Computed values

rev-vdW-DF2 run on ordered Zr₀.₇₅Ti₀.₂₅S₂ (R3̄m, no. 166) finished: calculated minimum direct band gap = 0.422 eV
DD-r²SCANH run on AlB₄N₅ (I4̄, no. 82), uniaxially strained by +1.5% along [001] finished: calculated minimum direct band gap = 6.774 eV
HISS+SOC run on C4H12F4O2S2Sn2 (P-1), at 3 GPa finished: calculated minimum direct band gap = 5.746 eV
TASK run on C8H7BrS2 (P-1) finished: calculated minimum direct band gap = 1.775 eV
DFT-LDA run on BiInS₃ (R3m, no. 160) finished: calculated minimum direct band gap = 1.212 eV; vs lab value: BiInS3 (Pnma): band gap = 1.3 eV (film, 500 nm, optical absorption)
HSE run on Pb₃ZnTe₄ (P4̄3m, no. 215) finished: calculated minimum direct band gap = 1.335 eV
HSE run on Ba₂Pb₄HfO₈ (I4/mmm, no. 139), pressurized to 6 GPa finished: calculated minimum direct band gap = 1.724 eV
HSE run on InBiO₄ (Cmcm, no. 63) finished: calculated minimum direct band gap = 1.663 eV
HSE run on BaCaY₄O₈ (F4̄3m, no. 216) finished: calculated minimum direct band gap = 5.631 eV, arithmetic mean of the Voigt and Reuss shear moduli = 42.24 GPa, Hill Young's modulus E_H = 112.9 GPa, elastic modulus C11 = 154.2 GPa, elastic modulus C12 = 95.86 GPa, elastic modulus C44 = 54.11 GPa
HSE run on SrCuSeF (P4/nmm, no. 129) finished: calculated minimum direct band gap = 2.510 eV, median ħω of optical transitions = 7.099 eV; vs lab value: SrCuSeF (P4/nmm): optical gap = 2.8 eV (at an unstated temperature, by optical transmission, on a film)
GW (G₀W₀@PBEsol) run on O3-NaCoO₂ finished: calculated minimum direct band gap = 1.808 eV
HSE run on Ca₈Bi₃SbO₂ (Amm2, no. 38) finished: calculated minimum direct band gap = 1.814 eV